Simulation summary

* defect chalcopyrite cadmium thiogallate (space group I-4, no. 82): rVV10 ΔHf -0.72 eV/atom
* NdN (neodymium nitride) (space group Fm-3m, no. 225), at the r2SCAN geometry: G0W0 from HSE06 (remark: 4f levels left out) calculated Eg^dir 0.97 eV
* mullite-type Bi₂Fe₄O₉: r2SCAN+rVV10 V/N 13.3 Å3/atom [lab value: volume 13.34 Å³/atom (diffraction)]
* inverse Heusler Fe2CoSi (space group F-43m): revPBE lattice parameter along the a axis 5.635 angstrom [lab value: a = 5.64 Å (polycrystal, 295 K, powder X-ray diffraction)]